r2SCAN predicts that t-O2Zr (under biaxial strain of -1% in the (110) plane) has a theoretical minimum direct band gap of 4.714 eV. When O2Zr (tetragonal, P42/nmc) is measured, the smallest direct gap is 5.87 eV (film, nanostructure, 5 nm layers in Al2O3 nanolaminate, Al2O3 absorption subtracted, optical transmission and reflection).
LDA predicts that BiS3Sb (R3m) has a theoretical minimum direct band gap of 0.150 eV.
GW (G0W0 from PBEsol) gives ClHLi2 (R-3m) (under uniaxial strain of +3% in the [1-100] direction) a theoretical minimum direct band gap of 5.931 eV.
HSE06 gives ScGaN2 (P3m1) (on the lattice of InGaN2) a theoretical minimum direct band gap of 3.015 eV.
rev-vdW-DF2 predicts that MgO4Sn3 (P4mm) has a theoretical minimum direct band gap of 1.822 eV.
PBE+D3(BJ) gives TiAsCl (P3m1) a theoretical minimum direct band gap of 0.870 eV.
HSE06 predicts that CdO3Sn (R3m) has a theoretical minimum direct band gap of 1.028 eV. Measurements on CdO3Sn (Pnma) find a band gap of 3.0 eV (powder).
r2SCAN gives aragonite-type BLaO3 a theoretical minimum direct band gap of 5.285 eV.
r2SCAN predicts that a 2D slab of PtSSe (+1.5% in-plane biaxial strain) has a theoretical minimum direct band gap of 1.824 eV.
PBE gives MoO9W2 (Cmmm) (under uniaxial strain of +1.5% in the [001] direction) a theoretical minimum direct band gap of 1.090 eV.
HSE06 gives rutile F2Fe (P42/mnm) (under +3.38% shear between [110] and [001]) a theoretical minimum direct band gap of 3.762 eV and a largest atomic spin magnetic moment of 3.451 μB. In experiments on unstrained F2Fe (P42/mnm), the ordered moment is 4 μB (for Fe, 23 K).
WC gives CeNiSn (P63/mmc) (pressurized to 1.5 GPa) (remark: doubtful: the gap is so narrow that the bands may be crossed or inverted) a theoretical minimum direct band gap of 0.106 eV.
PBE0@PBE predicts that SrC2-II (C2/c) (-3% uniaxial strain along [001], other dimensions held) has a theoretical minimum direct band gap of 4.547 eV.
PBE0@PBE gives GaLaO3 (P63/mmc) a theoretical minimum direct band gap of 4.788 eV. As measured, GaLaO3 (orthorhombic perovskite, Pnma) has a band gap of 4.4 eV.
GW (G0W0 from PBE) predicts that Na2S (P63/mmc) has a theoretical minimum direct band gap of 3.081 eV.
GW (G0W0 from PBE) predicts that In2PAs (P-4m2) has a theoretical minimum direct band gap of 0.588 eV.
HSE06+SOC predicts that ScInN2 (R-3m) (+1% biaxial strain in the (11-20) plane) has a theoretical minimum direct band gap of 3.596 eV.
PBE predicts that GaAlAs2 (P3m1) has a theoretical minimum direct band gap of 0.587 eV.
WC gives a 2D slab of Bi2SnTe4 a theoretical minimum direct band gap of 0.889 eV.
r2SCAN gives ordered Sn0.25Si0.25Ge0.5 (I-42d) ((001) in-plane biaxial strain of +3%, no out-of-plane cell relaxation) a theoretical minimum direct band gap of 0.197 eV.
HSE06@PBE gives ZnSiN2 (R3m) (-0.8% biaxial strain in the (0001) plane) a theoretical minimum direct band gap of 2.277 eV.
PBEsol predicts that GaO4V (Cmmm) (pressurized to 10 GPa) has a theoretical minimum direct band gap of 0.404 eV.
HSE06@PBE predicts that In3Al2GaP3As3 (Cm) has a theoretical minimum direct band gap of 1.759 eV.
HSE03 predicts that CdSSeZn (P-6m2) has a theoretical minimum direct band gap of 1.971 eV. In experiments on Cd0.5Zn0.5S0.5Se0.5 (wurtzite, P63mc), the band gap is 2.45 eV (film, 300 K, optical transmission).